Computed values

tetragonal Si5C3Ge2 [No. 119] was studied in GFN1-xTB (tight binding), where its V/N equals 15.1 A^3/atom.
rhombohedral magnesium zirconium nitride MgZrN2 [No. 166] was studied in DFT-PBEsol, where its V/N equals 11.3 A^3/atom.
Within MACE-MPA-0 (machine-learned potential), rhombohedral TeO3 [No. 167] (+1% uniaxial deformation along [0001]) is found to have a V/N of 12.2 A^3/atom. In the lab, unstrained TeO3 (R-3c) shows a volume of 11.35 Å³/atom (diffraction).
Within MACE-MPA-0 (machine-learned potential), monoclinic SrTa2S4O2 [No. 5] is found to have a V/N of 20.5 A^3/atom.
Within DFT (r2SCAN), tetragonal Al3As2Sb [No. 119] is found to have a V/N of 25.0 A^3/atom.
Within DFT-PBEsol, tetragonal calcium chromium manganese phosphide CaCrMnP2 [No. 119] (under biaxial strain of -3% in the (100) plane) is found to have a V/N of 14.1 A^3/atom.
wurtzite MgTe was studied in AM05, where its V/N equals 33.8 A^3/atom. Measurements on it find a volume of 32.42 Å³/atom (diffraction).
wurtzite HgS [P63mc] was studied in SCAN+rVV10, where its V/N equals 25.5 A^3/atom. In the lab, HgS (F-43m) shows a volume of 25.05 Å³/atom (diffraction).
SrHOI [P63mc] (at 6 GPa) was studied in DFT (LDA), where its V/N equals 18.7 A^3/atom.
Within DFT (r2SCAN), TiTa3Si2 [Fmm2] is found to have a V/N of 15.8 A^3/atom.
Within hybrid DFT (HSE06), ZrAl2 [P6/mmm] is found to have a V/N of 17.9 A^3/atom.
GeSb2Te4 [R3m] was studied in vdW-DF3-opt2, where its V/N equals 31.6 A^3/atom.
Sc3Ir3Co3Al2In [Imm2] was studied in PET-OMat-S (machine-learned potential), where its V/N equals 15.0 A^3/atom.
Within DFT-PBEsol, rhombohedral copper bismuth selenide CuBiSe2 [No. 160] is found to have a V/N of 26.6 A^3/atom.
Within DFT-PBEsol, HgSnSe [Cmme] is found to have a V/N of 25.6 A^3/atom.
Within DFT-PBEsol, trigonal Ti-Cu-Al compound Ti2CuAl9 [No. 164] is found to have a V/N of 15.3 A^3/atom.